When ZnGeAs2 (I-42d) is measured, the band gap is 1.15 eV.
Q: What does G0W0@PBE give for chalcopyrite zinc germanium diarsenide (on the r2SCAN structure)?
A: The calculated band gap is 0.72 eV.

Experiment gives CuGaS2 (I-42d) a highest zone-centre phonon of 372 cm⁻¹ (chalcopyrite, Raman spectroscopy).
Q: What does BEEF-vdW give for chalcopyrite copper thiogallate (remark: without LO-TO splitting)?
A: The highest Γ-point phonon frequency is 333 1/cm.

In experiments on Ag2SO4 (Fddd), the band gap is 3.86 eV (orthorhombic, powder, 300 K, UV-vis-NIR diffuse reflectance).
Q: What does HSE06+D3 give for orthorhombic disilver sulfate in Fddd?
A: The calculated band gap is 3.16 eV.

As measured, YFeO3 (Pnma) has a band gap of 2.58 eV (indirect, n-type).
Q: What does mBJ give for orthorhombic YFeO3 in Pnma (on the r2SCAN+U structure)?
A: The calculated band gap is 2.63 eV.

Q: What does B3LYP give for B2 LuPd?
A: The E_f is -1.08 eV/atom.

Q: What does r2SCAN meta-GGA give for Ag₂In₂GeSe₆ in Cc?
A: The E_f is -0.47 eV/atom.

Experiment gives Co2SiO4 (Pnma) a bulk modulus of 148 GPa (olivine, single crystal, 298 K, adiabatic).
Q: What does PBE0 give for Co2SiO4 in Pnma?
A: The bulk modulus B is 147 GPa.

Measurements on V2C (Pbcn) find a volume of 10.99 Å³/atom (diffraction).
Task: estimate the SCAN result for vanadium hemicarbide in Pbcn.
Answer: volume per atom 10.7 A^3/atom

When BaEr2CuO5 (Pnma) is measured, a = 12.142, b = 5.646, c = 7.107 Å (diffraction, on the paper's own axes).
Q: What does r2SCAN+D3 give for green phase Er-211?
A: The lattice parameter a is 12.022 Å, the unit cell dimension b is 5.599 Å and the c-axis lattice parameter is 7.041 Å.

As measured, Pd3Si (Pnma) has a formation enthalpy of -252.3 kJ/mol.
Task: estimate the revPBE result for Pd3Si in Pnma.
Answer: E_f -0.59 eV/atom

Q: What does vdW-DF-cx give for Na₃Li(SO₄)₂·6H₂O in R3c?
A: The bulk modulus B is 30 GPa.

In the lab, Na2B4O7 (P-1) shows a formation enthalpy of -786.4 kcal/mol (β, triclinic).
Q: What does HSE06 hybrid DFT give for alpha-anhydrous sodium tetraborate?
A: The E_f is -2.46 eV/atom.

Measurements on CsI (Pm-3m) find a formation enthalpy of -346.6 kJ/mol (298.15 K, evaluated thermochemical data).
Task: estimate the r2SCAN+rVV10, corrected for spin-orbit coupling result for B2 caesium iodide.
Answer: E_f -1.79 eV/atom

Task: estimate the PBE+D3 result for HoPt₃ in Pm-3m.
Answer: E_f -1.05 eV/atom

Q: What does GGA-PBE give for hcp chromium(I) hydride?
A: The second-order elastic constant C33 is 470 GPa, the second-order elastic constant C44 is 190 GPa and the second-order elastic constant C66 is 134 GPa.

Q: What does TASK give for wurtzite-derived Zn₂PN₃ (on the r2SCAN structure)?
A: The calculated minimum direct band gap is 4.55 eV.